First-principles data

compound  space group  functional  modulus of rigidity [GPa]  Young modulus [GPa]  measured
Cu2ZnB2O6  P21/c  r²SCAN+U  40  104  -
Ca5Cr2N7  P-1  DFT (r2SCAN)  50  126  -
strontium chromium niobium oxide Sr2CrNbO6  P63/mmc  r²SCAN+U  84  213  -
PrCrB4  Pbam  DFT (r2SCAN)  181  410  -
Tm4Pd3Ge  Pmm2  DFT (r2SCAN)  28  77  -
GdCuW2O8  P-1  r²SCAN+U  42  112  -
barium niobium oxide Ba2NbO4  I4/mmm  DFT (PBEsol)  56  145  -
TiGaAl2 intermetallic  I4/mmm  DFT (r2SCAN)  93  219  -
Y9AlGe3S21  R3  DFT (r2SCAN)  31  82  -
Aurivillius-phase strontium bismuth tantalate  Cmc21  r²SCAN+rVV10  69  162  -
lithium copper tungsten oxide Li2CuW2O8  P-1  r²SCAN+U  54  135  -
PdCrSbO6  P42nm  r²SCAN+U  90  238  -
Co2RuAl intermetallic  Fm-3m  DFT (r2SCAN)  102  262  -
Re2SbO6  C2/c  DFT (r2SCAN)  100  249  -
scandium gallium telluride Sc7Ga2Te2  C2/m  r²SCAN+rVV10  41  103  -
K2CdGeS4  I-42m  r²SCAN+rVV10  17  43  -
molybdenum digermanide (MoGe2)  P6222  DFT (r2SCAN)  117  288  -
Li2HgBi intermetallic  I4/mmm  r²SCAN+rVV10  17  44  -
zinc silicon phosphide (ZnSiP2)  P-4m2  DFT (r2SCAN)  59  146  -
MnFeB2  Amm2  DFT (r2SCAN)  188  446  -
scandium magnesium nitride Sc2MgN  P63/mmc  DFT (r2SCAN)  39  100  -
Li4Ni(AsO4)2  P21/c  r²SCAN+U  28  72  -
yttrium bismuth sulfide YBi3S6  P21/m  r²SCAN+rVV10  19  50  -
Ca6ZnMnO8  P4/mmm  r²SCAN+U  82  202  -
NbMo intermetallic  Pm-3m  DFT (r2SCAN)  77  207  -
Mn2Fe3Al4  P-3m1  DFT (PBEsol)  68  179  -
La4AgTe3  P2/c  DFT (r2SCAN)  22  58  -
orthorhombic κ-gallium(III) oxide  -  DFT (r2SCAN)  77  205  Ga2O3 (Pna21): Young's modulus = 256.1 GPa (film, (001) face, nanoindentation); Ga2O3 (β, C2/m): shear modulus = 88 GPa (Voigt average from measured single-crystal stiffnesses)
B-type yttria  -  DFT (r2SCAN)  69  181  Y2O3 (Ia-3): shear modulus = 67 GPa, Young's modulus = 175 GPa (298 K)
guanajuatite (bismuth(III) selenide)  -  r²SCAN+rVV10  14  37  Bi2Se3 (R-3m): Young's modulus = 110.2 GPa (Se-deficient, Bi-rich, c-axis-oriented film on InP(111), nanoindentation)
lithium silver oxide LiAg3O4  P-43n  DFT (r2SCAN)  22  63  -
titanium tungsten oxide Ti2WO6  P-31m  r²SCAN+U  117  301  -